First-principles data

GW (G0W0@PBEsol) run on BaMg2P2 (P-3m1) finished: calculated E_gap = 1.88 eV
r2SCAN run on ordered Cs0.5Rb0.5Cl (P4/mmm) finished: calculated E_gap = 5.53 eV
vdW-DF2 run on monoclinic ferroelectric SnPS3 finished: calculated E_gap = 2.08 eV
HSE06@PBE run on InGaAlN3 (P3m1), +3.6% uniaxial strain parallel to [0001] finished: calculated E_gap = 1.23 eV
r2SCAN run on Ti5FeSn2 (Amm2), under an applied pressure of 15 GPa finished: calculated E_gap = 0.00 eV
PBE run on Mg6HgS7 (R-3m) finished: calculated E_gap = 0.89 eV
r2SCAN0 run on calcium titanium oxide (R3m) finished: calculated E_gap = 4.92 eV; vs experiment: CaTiO3 (Pnma): band gap = 3.5 eV (powder)
PBE run on Ba2TiSnO6 (Pmm2) finished: calculated E_gap = 1.66 eV
rSCAN run on InAl5N3P3 (P3m1) finished: calculated E_gap = 0.00 eV
HSE06@PBE run on ordered Hf0.5Zr0.5S2 (C2/m) finished: calculated E_gap = 1.67 eV
HSE06@PBE run on Cd3SSe2 (I-4m2) finished: calculated E_gap = 1.42 eV
GW (G0W0@PBE) run on ordered Ga0.75Al0.25N (P-43m) finished: calculated E_gap = 3.66 eV; vs experiment: Ga0.75Al0.25N (alloy, P63mc): band gap = 3.95 eV (film, 106 nm, 300 K, spectroscopic ellipsometry)
r2SCAN+rVV10 run on AlBAs2 (P-6m2) (remark: doubtful: it relaxed to a cell whose proportions differ from the given one's by over 8%) finished: calculated E_gap = 0.35 eV
r2SCAN run on scandium aluminate (P6_3/mmc) finished: calculated E_gap = 4.58 eV
PW91 run on Nb3Rh (Pm-3n) finished: calculated E_gap = 0.00 eV; vs experiment: band gap = 0 eV (A15, a metal, no gap)
LDA run on In2TeS (Fmmm), -1% biaxial strain in the (100) plane finished: calculated E_gap = 0.00 eV